Task: estimate the Stillinger-Weber (force field) result for Hg4Se3S (space group P-43m).
Answer: energy of mixing from HgSe and HgS in the F-43m structure 2.590 meV/atom

Q: What does PBE0 give for Al5P2As3 (space group I-4m2) (+2% biaxial strain in the (110) plane, other dimensions held)?
A: The theoretical smallest direct gap is 2.928 eV.

Q: What does DFT-HSE06 give for LiCuSc$_2$S$_4$ (space group I-42m, #121)?
A: The density is 2.730 g/cm³, the mean distance to the nearest neighbour is 2.395 Å, the lattice constant a is 5.684 Å, the lattice constant c is 10.87 Å and the mean distance from the S site to its 4 nearest neighbours is 2.426 Å.

Q: What does DFT-HSE06 give for Mg$_3$CaO$_4$ (space group Cmmm, #65)?
A: The theoretical smallest direct gap is 5.777 eV.

Task: estimate the r²SCAN+D3(BJ) result for chalcopyrite AgAlSe2 (space group I-42d) (remark: doubtful: it includes the strain energy of another functional's geometry).
Answer: energy relative to the P-4m2 structure -36.79 meV/atom

Q: What does DFT-HSE06 give for CaPdGa2Pb (space group I4mm)?
A: The formation energy is -0.56 eV per atom.

Task: estimate the DFT-PBEsol result for Zr$_2$As (space group P-62m, #189) (with the lattice vectors of Ti$_2$As).
Answer: resistivity from phonons at 300 K (in the basal plane) 85.08 μΩ cm, resistivity from phonons at 300 K (along c) 117.7 μΩ cm, electron-phonon coupling constant λ 0.798 and electrons' mean free path at 300 K 3.358 nm

Task: estimate the CAM-B3LYP result for Rb$_5$CuSb$_2$ (space group R-3m, #166) (with the lattice vectors of K$_5$CuSb$_2$).
Answer: theoretical smallest direct gap 4.429 eV

Task: estimate the r²SCAN+D3(BJ) result for AuSeO$_3$ (space group P-1, #2).
Answer: formation energy -0.35 eV per atom

Q: What does AM05 give for ZrBiSe (space group C2/m, #12)?
A: The theoretical band gap is 0.00 eV.

Q: What does DFT-r2SCAN give for Ruddlesden-Popper barium orthostannate (biaxially strained by -1.6% in the (001) plane)?
A: The lattice constant a is 4.092 Å, the lattice constant c is 13.47 Å, the density is 6.733 g/cm³, the mean distance to the nearest neighbour is 2.236 Å, the shortest distance from O to its first shell of neighbours is 2.046 Å and the longest distance from O to its first shell of neighbours is 2.085 Å.
In the lab, Ba2SnO4 (I4/mmm) shows a density of 6.4 g/cm³ (nanostructure, experimental, nanocrystalline powder, hydrostatic in toluene). In the lab, unstrained Ba2SnO4 (I4/mmm) shows a = 4.141, c = 13.283 Å (powder).

Q: What does DFT-PBEsol give for In2CN2O2 (space group P63/mmc) (remark: doubtful)?
A: The hole mass (harmonic mean over directions) is 1.343 m_e.

Task: estimate the rev-vdW-DF2 result for PdSi (palladium monosilicide) (space group Pm-3m, #221) (remark: without LO-TO splitting).
Answer: highest zone-center phonon 140 cm⁻¹

Q: What does DFT-r2SCAN give for Ti$_2$MnTl (space group P4/mmm, #123)?
A: The volume is 16.4 Å³ per atom.

Q: What does rVV10 give for Na$_2$CaSnSTe$_3$ (space group Cm, #8) (biaxially strained by +3% in the (100) plane)?
A: The theoretical band gap is 0.72 eV.

Q: What does DFT-HSE06 give for Cs$_2$CaTe$_2$ (space group Ibam, #72)?
A: The theoretical band gap is 2.93 eV.

Task: estimate the DFT-r2SCAN result for SrGeP2O8 (space group C2/m) (+1% uniaxial strain along [010]).
Answer: static dielectric constant 11.2

Task: estimate the MACE-MPA-0 (machine-learned potential) result for PdSn (space group Pnma).
Answer: formation energy -0.53 eV per atom

Q: What does DFT-PBEsol give for MgBe$_2$Zn$_2$S$_5$ (space group R3m, #160)?
A: The elastic Debye temperature is 412.5 K.

Task: estimate the DFT-PBEsol result for ordered Cd$_{0.8}$Hg$_{0.2}$S$_{0.2}$Se$_{0.8}$ (space group R3m, #160) (biaxially strained by +1.6% in the (0001) plane).
Answer: energy relative to the unstrained cell 3.800 meV/atom and mean in-plane stress, positive in tension 1.371 GPa

Task: estimate the DFT-r2SCAN result for In4PN2Sb (space group P-4m2).
Answer: density 6.025 g/cm³, mean distance to the nearest neighbour 2.342 Å, lattice constant a 3.903 Å, lattice constant c 11.58 Å and mean distance from the N site to its 4 nearest neighbours 2.242 Å

Task: estimate the PET-MAD-S 1.6+D3(BJ) (machine-learned potential) result for Mg2Cd3S2Te3 (space group Imm2).
Answer: bulk modulus 46 GPa

Task: estimate the DFT-PBEsol result for WIr$_5$ (space group Cmmm, #65).
Answer: formation energy -0.22 eV per atom

Task: estimate the r²SCAN+D3(BJ) result for InGeBiS (space group P3m1, #156).
Answer: theoretical smallest direct gap 0.565 eV